DFT results

According to HSE06+D3, SrFe2As2 [I4/mmm] has a spin moment of iron of 3.18 μB. Experimentally, SrFe2As2 (I4/mmm) has an ordered moment of 0.94 μB (for Fe).

At the r2SCAN+D3 level, FeTe2O5Br [P21/c] shows a spin moment of iron of 3.83 μB. As measured, FeTe2O5Br (P21/c) has an ordered moment of 4.02 μB (single crystal, for Fe, amplitude of incommensurate modulated moment, combined 1.8 K and 5 K data, neutron diffraction).

At the vdW-DF-cx level, bcc iron [Im-3m] shows a spin moment of iron of 2.18 μB. Measurements on it find an ordered moment of 2.2 μB (bcc, for Fe, 0 K, neutron diffraction).

At the revTPSS level, wüstite (iron(II) oxide) shows a spin moment of iron of 3.35 μB. In experiments on it, the ordered moment is 4.03 μB (for Fe, for the composition Fe₀.₉₉O, at 8 K, by neutron diffraction, on a powder).

According to BLYP, Fe2MnGa [Fm-3m] has a spin moment of iron of 0.07 μB and a spin moment of manganese of 2.34 μB.

At the r2SCAN+rVV10 level, L10 FePt [P4/mmm] shows a spin moment of iron of 3.27 μB and a spin moment of platinum of 0.40 μB. When it is measured, the ordered moment is 2.8 μB (for Fe, by neutron diffraction, on a bulk sample).

According to vdW-DF2, kamiokite (Fe2Mo3O8) has a spin moment of iron of 3.32 μB and a spin moment of molybdenum of 0.05 μB. In experiments on Fe2Mo3O8 (P63mc), the ordered moment is 4.61 μB (hexagonal polar, for Fe, 1.7 K, neutron powder diffraction).

At the RPBE level, orthorhombic LaFeO3 [Pnma] shows a spin moment of iron of 3.62 μB. When LaFeO3 (Pnma) is measured, the ordered moment is 4.6 μB (orthorhombic perovskite, for Fe).